DFT results

Mg$_{7}$Tl intermetallic (space group P$\bar{6}$m2, no. 187) | DFT-PBEsol | volume per atom: 22.6 Å^3/atom
Ga$_{2}$CaSe$_{2}$Te$_{2}$ (space group Cccm, no. 66), +1.2% equibiaxial strain in (001) | DFT-PBEsol | orientationally averaged effective hole mass (harmonic average): 0.520 m₀ | total energy per atom referenced to zero strain: 1.992 meV/atom | average in-plane stress (σ$_{xx}$ + σ$_{yy}$)/2 (tensile > 0): 0.947 GPa
magnesium lanthanum oxide MgLa$_{3}$O (space group Pm$\bar{3}$m, no. 221), uniaxial strain ε = -1% along [001] | DFT-PBEsol | volume per atom: 25.6 Å^3/atom
barium iridium selenide Ba$_{4}$IrSe$_{6}$ (space group R$\bar{3}$c, no. 167) | HSEsol | calculated VBM–CBM gap: 0.00 eV
Pb2SnTi3O9 (space group P4/mmm), at 2 GPa | DFT-r2SCAN | length of lattice vector a: 3.920 Å | c: 11.76 Å | mass density: 7.543 g/cm^3 | nearest-neighbor distance averaged over all atoms: 2.119 Å | min. Ti–1NN distance: 1.947 Å | maximum first-shell Ti–neighbour separation r$_{max}$: 1.967 Å
MnGeO2 (space group Cmc21), -2% biaxial strain in the (010) plane | r2SCAN+rVV10 | length of lattice vector a: 2.975 Å | lattice constant b: 15.07 Å | c: 4.614 Å | mass density: 5.123 g/cm^3 | nearest-neighbor distance averaged over all atoms: 1.920 Å | min. Ge–1NN distance: 1.885 Å
Y$_{5}$CoPd$_{4}$ intermetallic (space group P4/mmm, no. 123) | DFT-HSE06 | electronic density of states near the Fermi level (within about 0.2 eV): 0.481 states/eV per atom | spin polarisation in the vicinity of the Fermi level: -3.33 % | maximum spin magnetic moment on a single atom: 1.723 μ_B
vanadium chromium magnesium boride VCr$_{2}$MgB$_{4}$ (space group Pmmm, no. 47) | DFT-PBEsol | electronic density of states near the Fermi level (within about 0.2 eV): 0.426 states/eV per atom | shear modulus (VRH average): 172.3 GPa | Young's modulus (Voigt–Reuss–Hill average): 401.0 GPa | ν (Hill average): 0.164 | longitudinal wave speed c$_{L}$ in a polycrystal: 9.239 km s⁻¹ | transverse sound velocity v$_{t}$ of the polycrystalline aggregate: 5.858 km s⁻¹
barium uranium manganese oxide Ba$_{2}$UMnO$_{6}$ (space group Fm$\bar{3}$m, no. 225) | TPSSh | magnetic moment per atom: 0.50 Bohr magnetons per atom
CoGe2 (space group Cmce) | DFT-PBEsol | length of lattice vector a: 10.75 Å | lattice constant b: 5.589 Å | c: 5.594 Å | mass density: 8.067 g/cm^3 | nearest-neighbor distance averaged over all atoms: 2.441 Å; vs measured: CoGe2 (face-centered orthorhombic): density 7.5 g/cm³
TiRu$_{2}$RhAl$_{2}$ intermetallic (space group P4mm, no. 99) | PET-OMat-S (machine-learned potential) | volume per atom: 14.0 Å^3/atom
Sr$_{6}$ZnAl intermetallic (space group Cmmm, no. 65) | BEEF-vdW | electronic density of states near the Fermi level (within about 0.2 eV): 0.877 states/eV per atom
sodium cadmium bromide Na$_{2}$CdBr$_{4}$ (space group Cmmm, no. 65), uniaxial strain ε = -0.75% along [001] | DFT (LDA) | total energy per atom referenced to zero strain: 0.187 meV/atom | uniaxial tensile stress (negative in compression): -0.273 GPa
TlInB2O6 (space group R-3), -3% biaxial strain in the (11-20) plane | DFT-PBEsol | conduction-band effective mass: 0.45 m₀
molybdenum antimonide Mo$_{2}$Sb$_{3}$ (space group R$\bar{3}$c, no. 167) | PET-OMat-S (machine-learned potential) | enthalpy of formation: 0.20 eV/atom
Ni$_{8}$Mg intermetallic (space group I4/mmm, no. 139) | HISS | calculated VBM–CBM gap: 0.00 eV
cadmium mercury sulfide Cd$_{5}$Hg$_{2}$S$_{7}$ (space group R3m, no. 160) | Stillinger-Weber (force field) | wavenumber of the lowest-lying optical phonon at the Brillouin zone centre (negative if imaginary): 32.14 cm⁻¹
calcium silver arsenide CaAgAs (space group I4$_{1}$md, no. 109) | SevenNet-l3i5 (machine-learned potential) | volume per atom: 24.6 Å^3/atom; vs measured: CaAgAs (P-62m): volume 21.32 Å³/atom (diffraction)
CO$_{2}$ (space group P4$_{2}$/mnm, no. 136), at 8 GPa | HSE06+D3 | length of lattice vector a: 3.823 Å | c: 4.351 Å | mass density: 2.299 g/cm^3 | nearest-neighbor distance averaged over all atoms: 1.158 Å | min. O–1NN distance: 1.158 Å | maximum first-shell O–neighbour separation r$_{max}$: 1.158 Å; vs measured: CO2 (solid, Pa-3) at ambient pressure: density 1.568 g/cm³ (solid)
MnPt$_{2}$Al intermetallic (space group Cmmm, no. 65), +3% equibiaxial strain in (010) | DFT-PBEsol (remark: not the ground state; doubtful) | magnetocrystalline anisotropy energy (MAE, easy axis positive): -0.275 meV/atom | E$_{MCA}$/V (easy axis positive): -3.040 MJ/m³
molybdenum rhenium tin sulfide Mo$_{2}$ReSnS$_{8}$ (space group Pm, no. 6) | HSEsol (remark: doubtful: it includes the strain energy of another functional's geometry) | E$_{rel}$ (reference: Pmm2 ordering, 57% unlike pairs): -8.986 meV/atom
rock-salt CsF | GW (G0W0@PBE) | calculated E$_{g}$^dir: 8.546 eV
CeCu2P2 (space group I4/mmm) | DFT-PBEsol | mass density: 7.073 g/cm^3 | nearest-neighbor distance averaged over all atoms: 2.478 Å | length of lattice vector a: 3.769 Å | c: 10.88 Å | average distance from the Cu site to its 4 nearest neighbors: 2.356 Å
GaB$_{3}$N$_{2}$P$_{2}$, 2D sheet, -2% in-plane uniaxial strain perpendicular to the shortest lattice vector | HSEsol (remark: doubtful: the cell may not be fully relaxed) | calculated E$_{g}$^dir: 3.114 eV